According to DFT (PBEsol), the Ti3SiC(001) surface (Pnma) (17.6 Å thick) has a work function of 4.03 eV.
According to HSE06 hybrid DFT, the point defect Cr_Rh in intermetallic RhSn2 (I4/mcm) (1 out of 8) has a density of states within about 0.4 eV of the Fermi level of 0.316 states/eV per atom, a spin polarisation near the Fermi level of -8.82 % and a largest spin moment on one atom of 3.648 μB.
According to r2SCAN+rVV10, the intermetallic MgLa2Y(100) surface (I-4m2) (12.3 Å thick) has a work function of 3.00 eV.
At the optPBE-vdW level, the intermetallic BaAu5(10-10) surface (P6/mmm) (16.0 Å thick) (remark: doubtful: it includes the strain energy of another functional's geometry) shows a surface energy of 0.90 J/m².
At the PET-OMAD-S (machine-learned potential) level, a neutral Se vacancy in CdZn5S3Se3 (R3) (24-atom cell, from the pure elements) shows a formation energy of 2.73 eV.
At the LDA+SOC level, the intermetallic MgZrRhIn(110) surface (F-43m) (7.0 Å thick) shows a work function of 4.04 eV.
According to DFT (PBEsol), Sr substituting for Ba (9-fold site) in Ba3Hf2O7 (I4/mmm) (1 in 6) has a substitution energy of 0.10 eV.
According to BLYP, intermetallic LaPtPdGa2 (P4/nmm) has a density of states within about 0.2 eV of the Fermi level of 0.697 states/eV per atom.
At the PBE0 level, Ru substituting for Sn in SrSnO3 (Imma) (1 in 6) shows a net spin moment of the cell of 2 μB and a largest spin moment on one atom of 1.347 μB.
At the HSE03 level, a (010)-oriented surface of CsRbPdS2 (cesium rubidium palladium sulfide) (Imm2) (11.0 Å thick) (remark: doubtful: it includes the strain energy of another functional's geometry) shows a surface energy of 0.48 J/m².
According to HSE06 hybrid DFT, CsAuTe (cesium gold telluride) (Pmma) has a lattice constant a of 6.335 Å, a lattice constant b of 5.432 Å, a lattice constant c of 7.365 Å, a density of 5.995 g/cm³, a mean distance to the nearest neighbour of 3.009 Å and a shortest distance between two atoms of 2.610 Å. Experimentally, it has a = 6.211, b = 5.327, c = 7.172 Å (diffraction, on the paper's own axes).
According to DFT (PBEsol), intermetallic CoMn (Pm-3m) has a net magnetic moment of 2.00 μB per atom.
According to HSE06 hybrid DFT, Al substituting for Pt in YPtCuGa2 (P4/nmm) (1 in 6) has a density of states within about 0.4 eV of the Fermi level of 0.386 states/eV per atom.
At the r2SCAN meta-GGA level, intermetallic Ti4RhCo (P4/mmm) shows a density of states within about 0.4 eV of the Fermi level of 0.745 states/eV per atom and a spin polarisation near the Fermi level of 6.34 %.
At the DFT (PBEsol) level, the point defect V_F^0 in CdOsF6 (cadmium osmium fluoride) (R-3) (32-atom supercell) shows a density of states within about 0.4 eV of the Fermi level of 0.455 states/eV per atom, a spin polarisation near the Fermi level of -99.23 % and a net spin moment of the cell of 9 μB.
According to vdW-DF2, the intermetallic MoRu2Ni(100) surface (Imm2) (8.1 Å thick) has a density of states within about 0.2 eV of the Fermi level of 1.238 states/eV per atom.